We ran r²SCAN on Fe2 Mo1 Pt3 (P4/mmm, tetragonal) and found that its mean atomic volume is 14 Å³ per atom.
When full-Heusler HfNi2Sn (Fm-3m) is calculated with r²SCAN, the mean atomic volume is 15 Å³ per atom. In experiments on it, the volume is 15.19 Å³/atom (diffraction).
When Ba1 Cu2 Ge6 Sr1 (Amm2, orthorhombic) is calculated with MACE-MPA-0 (machine-learned potential), the mean atomic volume is 21 Å³ per atom.
We ran GGA-PBEsol on Ga1 Hf2 In4 (P4/mbm, tetragonal) and found that its mean atomic volume is 22 Å³ per atom.
We ran r²SCAN on Ni1 Se1 Si1 (Pca21, orthorhombic) and found that its mean atomic volume is 15 Å³ per atom.
We ran GGA-PBEsol on Cu1 Mg4 Pd3 (C2/m, monoclinic) and found that its mean atomic volume is 15 Å³ per atom.
We ran PET-MAD-S 1.6 (machine-learned potential) on Si2 Ti3 (P4/mbm, tetragonal) and found that its mean atomic volume is 15 Å³ per atom.
When Ca1 F1 H1 (F-43m, cubic) is calculated with HSE, the mean atomic volume is 14 Å³ per atom.
We ran HSE on InAlBP3 (Pmn21) and found that its mean atomic volume is 19 Å³ per atom.
We ran PET-MAD-S 1.6 (machine-learned potential) on Ba3 Ge4 (Immm, orthorhombic) and found that its mean atomic volume is 31 Å³ per atom. Experiment gives Ba3 Ge4 (Cmmm) a volume of 31.12 Å³/atom (diffraction).
When C1 Mo2 N1 Ru1 V1 (Imm2, orthorhombic) is calculated with SevenNet-l3i5 (machine-learned potential), the mean atomic volume is 12 Å³ per atom.
We ran MACE-MPA-0 (machine-learned potential) on Ba1 Co1 O5 Ta1 (C2/c, monoclinic) and found that its mean atomic volume is 15 Å³ per atom.
When ordered Zn0.75Cd0.25Se (Amm2, orthorhombic) is calculated with HSE, the mean atomic volume is 26 Å³ per atom.
We ran HSE on Sc2NbVO8 (Amm2) and found that its mean atomic volume is 14 Å³ per atom.
When Ag4 Cu2 Ni3 (Cm, monoclinic) is calculated with r²SCAN, the mean atomic volume is 14 Å³ per atom.
When Br2 Cs1 (C2/m, monoclinic) is calculated with AM05, the mean atomic volume is 48 Å³ per atom.
When Ag3 S3 Te1 (P21/m, monoclinic) is calculated with r²SCAN, the mean atomic volume is 23 Å³ per atom.
When Fe1 Ir1 Ta2 V4 (Pm, monoclinic) is calculated with PET-OMat-S (machine-learned potential), the mean atomic volume is 14 Å³ per atom.
We ran r²SCAN on Ba1 Sr2 Zn1 (P4/mmm, tetragonal) and found that its mean atomic volume is 44 Å³ per atom.
We ran r²SCAN on Nb3 Ta4 (R-3m, rhombohedral) and found that its mean atomic volume is 18 Å³ per atom.
When rutile HfO2 is calculated with HSE, the mean atomic volume is 13 Å³ per atom. In the lab, HfO2 (P21/c) shows a volume of 11.53 Å³/atom (diffraction).
We ran r²SCAN on In3 Sb1 Te2 (P-3m1, trigonal) and found that its mean atomic volume is 29 Å³ per atom.
When VPtGa (I4mm) is calculated with PET-OMat-S (machine-learned potential), the mean atomic volume is 15 Å³ per atom.
When B3 In1 N4 (P3m1, trigonal) is calculated with r²SCAN, the mean atomic volume is 8 Å³ per atom.
When Ga1 Mg1 Sc1 (F-43m, cubic) is calculated with r²SCAN, the mean atomic volume is 22 Å³ per atom.
We ran GGA-PBEsol on C3 Si2 Ti5 (C2/m, monoclinic) and found that its mean atomic volume is 12 Å³ per atom.
When Mo1 O3 Sr1 (Imma, orthorhombic) is calculated with GGA-PBEsol, the mean atomic volume is 12 Å³ per atom.
When ordered KI0.5Br1.5 (C2/m, monoclinic) is calculated with r²SCAN, the mean atomic volume is 41 Å³ per atom.
When Cd10 S2 Se5 Te3 (Pm, monoclinic) is calculated with PET-OMat-S (machine-learned potential), the mean atomic volume is 31 Å³ per atom.
We ran GGA-PBEsol on Cd2 Se3 Zn1 (Imm2, orthorhombic) and found that its mean atomic volume is 26 Å³ per atom.
When Ga2 Hf1 Nb2 (P4/mbm, tetragonal) is calculated with r2SCAN+SOC, the mean atomic volume is 17 Å³ per atom.
When Co1 Fe1 Ni1 Pt1 (I-4m2, tetragonal) is calculated with r²SCAN, the mean atomic volume is 12 Å³ per atom.